rev-vdW-DF2 run on ordered Sn0.5Ge0.5Se (space group Pmc21) finished: volume = 25 Å³/atom
PBE+D3(BJ) run on WMoSSe3 (space group P3m1) finished: volume = 19 Å³/atom
DFT-r2SCAN run on ordered GeS0.5Se1.5 (space group C2) finished: volume = 27 Å³/atom
DFT-r2SCAN run on ordered CdS0.5Se0.5 (space group Cm) finished: calculated band gap = 1.2 eV
DFT-PBE run on Mn2FeCo (space group Pmm2), +2% uniaxial deformation along [001], cell otherwise fixed (remark: doubtful) finished: density of states within about 0.2 eV of the Fermi level = 1.190 states/eV per atom, mean Fermi velocity = 2.647 10⁵ m/s, energy relative to the unstrained cell = 6.399 meV/atom, uniaxial stress, positive in tension = 9.441 GPa
PET-OMat-S (machine-learned potential) run on Sc2InY2N5 (space group R-3m) finished: lowest optical phonon at the zone centre (negative if imaginary) = 81.10 cm⁻¹
DFT-PBE run on ordered ZnSe0.2Te0.8 (space group Imm2) (remark: doubtful: it includes the strain energy of another functional's geometry) finished: formation energy = -0.5 eV/atom
SCAN run on K3MoBr6 (space group Fm-3m), in the K3MoCl6 lattice finished: largest spin moment on one atom = 2.420 μB
DFT-PBEsol run on BaSr2Ti3O9 (space group P-3m1), +1% isotropic strain within the (11-20) plane finished: lattice constant a = 5.576 Å, lattice constant c = 6.850 Å, density = 5.447 g/cm³, mean distance to the nearest neighbour = 2.123 Å, shortest distance from Sr to its first shell of neighbours = 2.747 Å, longest distance from Sr to its first shell of neighbours = 2.812 Å
DFT-PBEsol run on β-lithium antimonide finished: lowest optical phonon at the zone centre (negative if imaginary) = 179.3 cm⁻¹
DFT-PBEsol run on Ta3NbSi4C8 (space group I-4m2) finished: volume = 12 Å³/atom
SCAN run on In2GeSiO7 (space group Cm), -1.5% biaxial strain in the (001) plane (remark: doubtful) finished: hole mass (harmonic mean over directions) = 1.999 m_e
LAK run on BiSb5Se2Te7, sheet (remark: doubtful) finished: ionization energy = 5.2 eV
PBE+D3(BJ) run on Ga5Al3Se8 (space group P3m1), +2% biaxial strain in the (0001) plane finished: volume = 25 Å³/atom
DFT-r2SCAN run on TaTi4C5 (space group I4/mmm), +0.8% isotropic strain within the (100) plane finished: density of states within about 0.2 eV of the Fermi level = 0.202 states/eV per atom
DFT-HSE06 run on lutetium niobate (space group I41/amd), in the DyNbO4 lattice finished: calculated smallest direct gap = 5.609 eV
DFT (LDA) run on TiV3Co4Si4 (space group Pm) (remark: doubtful: it includes the strain energy of another functional's geometry) finished: formation energy = -0.7 eV/atom
DFT-r2SCAN run on RuCoAl2 (space group P4/mmm), -1.6% isotropic strain within the (001) plane finished: lattice constant a = 2.870 Å, lattice constant c = 5.879 Å, density = 7.338 g/cm³, mean distance to the nearest neighbour = 2.490 Å, shortest distance from Ru to its first shell of neighbours = 2.539 Å, longest distance from Ru to its first shell of neighbours = 2.539 Å
LAK run on rock-salt titanium carbide finished: Poisson's ratio (Hill average) = 0.201, longitudinal speed of sound in a polycrystal = 10.46 km/s, transverse speed of sound in a polycrystal = 6.398 km/s, elastic Debye temperature = 965.0 K; vs experiment: Poisson's ratio = 0.19, longitudinal speed of sound = 10.12 km/s (ceramic, ultrasonic pulse-echo), transverse speed of sound = 6.1 km/s (ceramic, 96% dense, pulse-echo ultrasonic), Debye temperature = 940 K (from elastic constants)
GW (G₀W₀@PBE) run on gold(I) bromide (space group I41/amd) finished: calculated band gap = 3.4 eV
DFT-PBEsol run on Cs2LiSbI6 (space group Fm-3m), +0.75% isotropic strain within the (001) plane finished: energy relative to the unstrained cell = 0.436 meV/atom, mean in-plane stress, positive in tension = 0.221 GPa
DFT (LDA) run on Na2AgBi3S6 (space group C2/m), -0.5% isotropic strain within the (001) plane finished: mean electron effective mass = 0.21 m_e
mBJ run on Sr3ZrTi2O9 (space group P-3m1) finished: mean electron effective mass = 0.79 m_e
DFT-PBE run on NbZrCN (space group R3m), at 2.5 GPa finished: change in volume = -0.922 %
DFT-PBEsol run on LaSbAl2O6 (space group R32) finished: hole mass (harmonic mean over directions) = 1.059 m_e
DFT-HSE06 run on ordered W0.5Mo0.5Si2 (space group P2), -3% isotropic strain within the (001) plane finished: calculated smallest direct gap = 1.119 eV
TPSS run on rock-salt magnesium oxide, external pressure of 3 GPa finished: calculated smallest direct gap = 5.314 eV; vs experiment: MgO (rock salt, Fm-3m) at ambient pressure: band gap = 7.7 eV
DFT-PBE run on AgTiCo6C2 (space group P4/mmm), in the MgTiCo6C2 lattice finished: net magnetic moment = 0.1 μB/atom
DFT-PBEsol run on anti-Ruddlesden-Popper Sr4Sb2O (space group I4/mmm) finished: volume = 30 Å³/atom
revPBE run on NbW2MoSi8 (space group P2/m), +2.25% isotropic strain within the (010) plane finished: density of states within about 0.4 eV of the Fermi level = 0.209 states/eV per atom
HSE06+D3(BJ) run on wurtzite cadmium selenide (space group P63mc) (remark: doubtful: differences from other cells or methods may come from unequal k-meshes, smearings or other settings) finished: calculated band gap = 1.6 eV; vs experiment: band gap = 1.74 eV (α, 298 K)
EAM (force field) run on TiMoCo2Al4 (space group Pmm2) finished: bulk modulus = 102 GPa